First-principles data

PET-MAD-S 1.6 (machine-learned potential) predicts that Sc4InN5 (space group R-3m, No. 166) (+1.5% equibiaxial strain in (0001)) has an E_strain of 7.327 meV per atom and a direction-averaged in-plane stress σip (positive for tension) of 6.590 GPa.
PBE+U predicts that EuCoAl (space group Pnma) has a cell volume per atom of 19.7 A^3/atom.
PBE+U gives cubic lead titanate (space group Pm-3m, No. 221) (Pmmm initial structure) a total energy with respect to the P4mm structure of 33.47 meV per atom.
PBEsol gives Sc8AlInN10 (space group P4/m, No. 83) (remark: doubtful) an effective mass of electrons of 0.36 m0.
LDA gives NbMnSi2 (space group Pmn2_1, No. 31) a magnetic moment of 0.25 μB/atom.
MACE-MPA-0 (machine-learned potential) predicts that W2GeSi3 (space group Amm2, No. 38) (-1.5% equibiaxial strain in (001)) has an E_strain of 12.15 meV per atom and a direction-averaged in-plane stress σip (positive for tension) of -9.578 GPa.
PBE gives HfO2 (hafnium oxide) (space group P4_2/nmc, No. 137) (at 10 gigapascals) a cell volume per atom of 10.7 A^3/atom. Measurements on HfO2 (P21/c) at ambient pressure find a volume of 11.53 Å³/atom (diffraction).
PBE+U gives GdPt2Ga2 (space group P4/nmm, No. 129) a cell volume per atom of 18.9 A^3/atom.
PET-OMat-S (machine-learned potential) gives In4SbP3 (space group P-43m, No. 215) ((001) plane strained biaxially by +2.4%, remaining dimensions unchanged) an E_strain of 11.17 meV per atom and a direction-averaged in-plane stress σip (positive for tension) of 2.424 GPa.
PBEsol gives BiSe3 (space group P4/mmm, No. 123) an incompressibility of 67 GPa.
WC gives Li4Sr (space group P63/mmc) a DOS within ~0.4 eV of EF of 0.617 states/eV per atom.
MACE-MPA-0 (machine-learned potential) predicts that Zn3P2O8 (space group C2/c) (-2.4% uniaxial strain along [001]) has an E_strain of 0.754 meV per atom and a σ (uniaxial, tension positive) of -0.701 GPa.
PBEsol gives Ru4GeSi3 (space group R3) (+2% biaxial strain in the (0001) plane) a calculated smallest valence-to-conduction band gap at the same k-point of 0.262 eV.
MACE-MPA-0 (machine-learned potential) gives orthorhombic platinum silicide (+1% uniaxial deformation along [010]) an E_strain of 0.668 meV per atom and a σ (uniaxial, tension positive) of 1.406 GPa.
PET-OMat-S (machine-learned potential) gives Fe2Co3Ga (space group P4/mmm, No. 123) ((100) plane strained biaxially by +3%, remaining dimensions unchanged) an E_strain of 23.56 meV per atom and a direction-averaged in-plane stress σip (positive for tension) of 10.15 GPa.
PBE predicts that CuPt-ordered InGaP2 (+0.75% equibiaxial strain in (0001)) has a wavenumber of the lowest-lying optical phonon at the Brillouin zone centre (negative if imaginary) of 65.07 cm⁻¹.
PBE predicts that TaCo3 (space group Pm-3m, No. 221) (fixed TaRu3 cell) has a DOS within ~0.2 eV of EF of 1.034 states/eV per atom, a mean magnitude of the group velocity on the Fermi surface of 1.952 10⁵ m/s, a spin polarization near the Fermi level of -91.60 %, a Hill-averaged shear modulus GH of 50.55 GPa, a VRH-averaged elastic modulus E of 125.4 GPa and a second-order elastic constant C11 of 115.4 GPa.
revPBE+D3(BJ) predicts that AgIn (space group P4/mmm, No. 123) (+2.4% equibiaxial strain in (001)) (remark: doubtful) has an E_strain of 6.472 meV per atom.
PBEsol predicts that MgSnO2 (space group P2_1/m, No. 11) (+1% [010] uniaxial strain, lateral dimensions fixed) has a mean NN distance of 2.039 Å, a shortest center-to-vertex distance in the Mg coordination polyhedron of 1.998 Å and a longest Mg–X distance (X = first-shell neighbor) of 2.022 Å.
PBE+D3(BJ) predicts that NbPtS4 (space group P2/m, No. 10) has a cell volume per atom of 18.8 A^3/atom.
PET-OMat-S (machine-learned potential) predicts that PdSnSb2 (space group R3m) has an incompressibility of 50 GPa.
r2SCAN predicts that gamma-ZrH (space group P42/mmc) has a DOS within ~0.2 eV of EF of 0.446 states/eV per atom.
PBE predicts that CeO2 (space group P42/mnm) has a unit cell dimension a of 5.152 Å, a c-axis length of 3.625 Å, a mass density of 5.941 g cm⁻³ and a mean NN distance of 2.268 Å. Measurements on CeO2 (Fm-3m) find a density of 7 g/cm³.
HSE06@PBE predicts that RbO3Cl (space group R3m, No. 160) (fixed RbO3Br cell) has a calculated smallest valence-to-conduction band gap at the same k-point of 7.059 eV.